Calculations on WSe2, doped with 10^20 cm⁻³ Nb, grown at 1100 °C with anion share 0.65 with VASP (PBEsol with hybrid band edges) yield a log10 of the holes per cm³ of 19.28, a log10 of the solubility per cm³ of 20.86 and a supersaturation of -0.599 eV.

With DFT (r2SCAN), we obtain for NdPt2Si2 (space group P4/nmm) a density of 11.03 g/cm³, an energy above competing phases of -89 meV/atom and a states at Fermi level of 0.46 per eV per atom.

With r2SCAN+rVV10, we obtain for monoclinic LiAsO3 (space group C2/c) a formation energy of -1.73 eV/atom.

Calculations on CsCl-type MgPd (space group Pm-3m) with DFT-PBE yield a magnetic moment of 0.00 μB/atom.

With DFT (r2SCAN), we obtain for orthorhombic SrMgSi (space group Pnma) a magnetic moment of 0.00 μB/atom.

Calculations on tetragonal Mo2N with r2SCAN+rVV10 yield a magnetic moment of 0.00 μB/atom.

Experiment gives Li2O2 (P63/mmc) an optical gap of 3.0 eV (powder, 295 K, UV/Vis diffuse reflectance). Calculations on hexagonal Li2O2 (space group P6_3/mmc) with hybrid DFT (HSE06) yield a calculated band gap of 4.44 eV.

With DFT (r2SCAN), we obtain for rhombohedral Ca2HgBr6 (space group R-3) a density-of-states mass of the electrons of 0.93 mₑ, an electron mass in the lightest direction of 1.03 mₑ, an electron mass in the heaviest direction of 1.29 mₑ, an electrons' distance to the next band at their edge of 3.37 eV, a density-of-states mass of the holes of 13.98 mₑ and a hole mass in the lightest direction of 2.81 mₑ.

Calculations on rhombohedral TlSbF6 (space group R-3) with DFT (r2SCAN) yield a volume of 16.1 Å³/atom.

With DFT (r2SCAN), we obtain for Ra2FeNbO6 (space group P63mc) a largest atomic moment of 3.82 μB, a magnetisation of 0.00 T and a lead of parallel spins over the best other order of -4 meV per magnetic atom.

Calculations on monoclinic Cu2TiGeS4 (space group Cm) with DFT (r2SCAN) yield a density of 4.49 g/cm³, an energy above competing phases of 86 meV/atom and a states at Fermi level of 0.13 per eV per atom.

Calculations on rhombohedral LuInF6 (space group R-3) with r2SCAN+rVV10 yield a density-of-states mass of the electrons of 0.58 mₑ, an electron mass in the lightest direction of 0.57 mₑ, an electron mass in the heaviest direction of 0.60 mₑ, an electrons' distance to the next band at their edge of 3.77 eV, a density-of-states mass of the holes of 33.91 mₑ and a hole mass in the lightest direction of 17.88 mₑ.

Calculations on GaN, doped with 10^19 cm⁻³ Mg, grown at 1100 °C with anion share 1 and 10^0 bar of hydrogen with our DFT code (r2SCAN) (remark: hydrogen from H2 or its compound with the anion, whichever gives it the lower chemical potential) yield a Fermi level at 300 K of 0.124 eV and an acceptor level of 0.218 eV.

With r2SCAN+rVV10, we obtain for orthorhombic SrGa2Se4(011) surface (space group Cccm) a semilocal ionisation energy of 6.22 eV and a semilocal electron affinity of 4.06 eV.

With VASP (PBEsol with hybrid band edges), we obtain for BP, doped with 10^19.3 cm⁻³ Be, grown at 1100 °C with anion share 1 a log10 of the holes per cm³ of 19.29, a log10 of the compensating charge per cm³ of 17.56 and a supersaturation of 0.552 eV.

Calculations on LaNi4In (space group F-43m) with DFT (r2SCAN) yield a density of 8.92 g/cm³, a cohesive energy of 4.42 eV/atom and a states at Fermi level of 0.509 per eV per atom.

Calculations on orthorhombic CuAlS2 (space group Pmc2_1) with HSE06+D3 yield a magnetic moment of 0.00 μB/atom.

Calculations on tetragonal CuScTe2 (space group I-42d) with r2SCAN+rVV10 yield a volume of 29.9 Å³/atom.

Calculations on hexagonal IrGa3 (space group P6_3/mmc) with DFT (r2SCAN) yield a magnetic moment of 0.00 μB/atom.

With VASP (PBE, k-mesh), we obtain for VV⁰ in 3C-SiC at (+2, +2, +2)% strain a zero-phonon line of 0.8570 eV, a Huang-Rhys factor S of 0.863 and a Stark dipole along z of -1.35 D.

Calculations on tetragonal KAcMo2O8 (space group I-4) with DFT (r2SCAN) yield a volume of 15.5 Å³/atom.

Calculations on the (201) surface of Sc2Pt2In (space group P4/mbm) with RPBE yield an energy of CH4's fragments side by side in RPBE of 0.73 eV.

With DFT (r2SCAN), we obtain for hexagonal BaPt5(30-31) surface (space group P6/mmm) a surface energy of 1.47 J/m2.

Calculations on cubic PdTl2 (space group Fm-3m) with r2SCAN+rVV10 yield a density of 11.92 g/cm³, an energy above competing phases of 51 meV/atom, a cohesive energy of 3.18 eV/atom and a states at Fermi level of 0.36 per eV per atom.

Calculations on tetragonal NaLaVO4 (space group P4/nmm) with DFT (r2SCAN) yield a volume of 12.8 Å³/atom.

With r2SCAN+rVV10, we obtain for cubic BaIrP (space group P2_13) a magnetic moment of 0.00 μB/atom.

Calculations on Cs2KAlO3 (space group C2/m) with DFT (r2SCAN) yield a magnetic moment of 0.00 μB/atom.

With DFT (r2SCAN), we obtain for hexagonal LiIrSe2 (space group P6_3/mmc) a density of 7.69 g/cm³, an energy above competing phases of 75 meV/atom and a cohesive energy of 4.13 eV/atom.

With HSE (33% exact exchange) defect energies in mass action, we obtain for SnS:Na ([Na] = 10^19.9 cm⁻³, growth temperature 700 °C, anion share 1) a log10 of the holes per cm³ of 19.98 and a supersaturation of -0.129 eV.

Calculations on antiperovskite Ba3SnO(211) surface (space group Pm-3m) with DFT-PBE yield a work function of 2.15 eV.

Calculations on arsenic-doped ZnTe with a dopant concentration of 10^18.3 cm⁻³, annealed at 500 °C after growth at 1000 °C, an anion share of 0.45 and a hydrogen partial pressure of 10^−1 bar with HSE (33% exact exchange) defect and phase energies in mass action (remark: in holes, at the solubility limit) yield a log10 of the doping limit per cm³ of 19.47.

Calculations on tetragonal TlAlSe2 (space group I4/mcm) with HSE06+D3 yield a calculated band gap of 0.85 eV.